First-principles data

When CdMgPI (P3m1, #156) (biaxial ε∥ = -0.5%, (0001) plane) is calculated with PET-OMAD-S+D3(BJ) (machine-learned potential), the lowest zone-centre optic mode frequency (negative when imaginary) is 29.20 cm-1. We ran DFT-PBEsol on Na3As-type rubidium antimonide (-4.5% uniaxial strain parallel to [1-100]) (remark: without LO-TO splitting) and found that its top zone-centre optical mode is 102 cm-1. We ran DFT-PBE on Pb₂TaCGe₂ (P3m1, #156) and found that its formation energy from the elements is 0.71 eV/atom. We ran DFT-PBEsol on Al₂GaAs₃ (I-4m2, #119) and found that its polycrystalline shear modulus in the Voigt-Reuss-Hill approximation is 40.53 GPa and its aggregate Young's modulus Y (VRH) is 102.2 GPa. As measured, unstrained PrOCl (P4/nmm) has a volume of 18.63 Å³/atom (diffraction). When praseodymium oxychloride (P4/nmm, #129) (biaxial ε∥ = -3%, (001) plane) is calculated with SevenNet-0 (machine-learned potential), the atomic volume is 19.0 Å³ per atom. We ran DFT-PBEsol on NbTaO₅ (P2/m, #10) (biaxial ε∥ = -1%, (100) plane) and found that its atomic volume is 12.1 Å³ per atom. As measured, GeO2 (P42/mnm) has a volume of 9.22 Å³/atom (diffraction). We ran CHGNet 0.3.0 (machine-learned potential) on beta-quartz germanium dioxide and found that its atomic volume is 16.8 Å³ per atom. When Os₄Cu₃CaO₁₂ (Im-3, #204) is calculated with SCAN, the DOS within ~0.4 eV of EF is 0.517 states/eV per atom, the spin polarisation near the Fermi level is 8.17 % and the max. atomic spin moment ms is 1.319 μB. When SbVC₂ (R3m, #160) is calculated with DFT (LDA), the formation energy from the elements is 0.85 eV/atom. When ordered Sc₀.₂₅Ga₀.₂₅Al₀.₅N (P3m1, #156) is calculated with SevenNet-0 (machine-learned potential), the incompressibility is 177 GPa. When barium dititanate (C2/m, #12) (biaxial ε∥ = -1.5%, (001) plane) is calculated with DFT-r2SCAN, the electron effective mass m* is 0.86 m_0. We ran PBE+U on Cu₉EuSi₄ (I4/mcm, #140) and found that its formation energy from the elements is -0.23 eV/atom. We ran DFT-PBEsol on ordered In₀.₅Al₀.₅As (R3m, #160) (P = 8 GPa) and found that its lattice parameter a is 4.016 Å, its length of lattice vector c is 19.71 Å, its mass per unit volume is 5.276 g/cm^3 and its mean NN distance is 2.417 Å. We ran MS2 on Ga₆SbAs₅ (P3m1, #156) and found that its atomic volume is 23.9 Å³ per atom. Experimentally, BaTiO3 (Pm-3m) has a volume of 13.61 Å³/atom (diffraction). When cubic barium titanate (Pm-3m, #221) is calculated with SCAN, the atomic volume is 12.8 Å³ per atom. We ran DFT-r2SCAN on chromium tantalate (Cmcm, #63) and found that its net magnetic moment μ is 0.50 μB/atom. In the lab, unstrained CdS (hawleyite, F-43m) shows a refractive index of 2.5 (at 589 nm). In the lab, unstrained CdS (zincblende, F-43m) shows an electronic permittivity of 5.27. We ran r²SCAN+D3(BJ)-ATM on zinc blende cadmium sulfide (F-43m, #216) (biaxial ε∥ = +0.75%, (111) plane) and found that its ⟨ε∞⟩ is 5.489 and its n∞ (orientational average) is 2.343. We ran DFT-r2SCAN on neodymium hexaboride (Pm-3m, #221) and found that its net magnetic moment μ is 0.48 μB/atom. When Mg₆SSe₅ (R3, #146) is calculated with DFT-PBEsol, the harmonic mean of the directional hole effective masses is 0.571 m_0, the polycrystalline shear modulus in the Voigt-Reuss-Hill approximation is 14.95 GPa, the aggregate Young's modulus Y (VRH) is 40.70 GPa, the elastic stiffness constant C11 is 71.00 GPa and the elastic stiffness constant C12 is 42.00 GPa. We ran GFN1-xTB (tight binding) on ordered Sc₀.₁₂₅In₀.₈₇₅N (C2/m, #12) (-1% uniaxial strain parallel to [001]) and found that its atomic volume is 11.4 Å³ per atom. When Ga₄InN₂Sb₃ (R3m, #160) is calculated with PET-OMat-S (machine-learned potential), the atomic volume is 23.1 Å³ per atom. When WTiS₃Se (P3m1, #156) (+1.5% biaxial strain in (0001), no Poisson relaxation) is calculated with GFN1-xTB (tight binding), the DOS within ~0.2 eV of EF is 0.427 states/eV per atom, the energy difference ΔE with respect to the unstrained lattice is 4.740 meV per atom and the average in-plane stress (σxx + σyy)/2 (tensile > 0) is 2.851 GPa. We ran DFT-PBEsol on ordered Ba₀.₅Sr₀.₅ZrO₃ (P4/mmm, #123) (biaxial ε∥ = +0.75%, (001) plane) and found that its electron effective mass m* is 0.49 m_0. We ran PBE+D3 on AgCsO (Cmcm, #63) and found that its calculated electronic band gap is 1.46 eV. We ran revPBE on ordered Si₀.₅Ge₀.₅ (R-3m, #166) (+1.5% strain along the [0001] axis, no transverse cell relaxation) and found that its harmonic mean of the directional hole effective masses is 0.151 m_0. We ran DFT-PBE on lithium lead iodide (Pm-3m, #221) and found that its formation energy from the elements is -0.66 eV/atom. When ZnMnNa₂Sb₂ (P-4m2, #115) (biaxial ε∥ = +3%, (001) plane) is calculated with SevenNet-0 (machine-learned potential), the atomic volume is 25.7 Å³ per atom. We ran PET-OMAD-S+D3(BJ) (machine-learned potential) on β-antimony tetroxide (C2/c, #15) (+3% uniaxial strain parallel to [100]) and found that its lowest zone-centre optic mode frequency (negative when imaginary) is 78.60 cm-1. When VTiSi (R3m, #160) (P = 6 GPa) is calculated with DFT-PBEsol, the lattice parameter a is 6.786 Å, the length of lattice vector c is 13.26 Å, the mass per unit volume is 4.782 g/cm^3, the mean NN distance is 2.390 Å, the minimum first-shell distance around Ti is 2.403 Å and the distance from Ti to its farthest first-shell neighbor is 2.759 Å. When HfIr2NiSi4 (Pm) (+1.6% biaxial strain in the (010) plane, other dimensions held) is calculated with MS2, the DOS within ~0.2 eV of EF is 0.514 states/eV per atom. We ran PBE+U on Mn₂Ba₃O₅ (Immm, #71) and found that its net magnetic moment μ is 0.91 μB/atom. In the lab, InGaO3 (β-Ga2O3 type, C2/m) shows a band gap of 3.3 eV (approximate). We ran GW (G0W0@PBE) on InGaO3 (P63/mmc) and found that its calculated electronic band gap is 2.50 eV.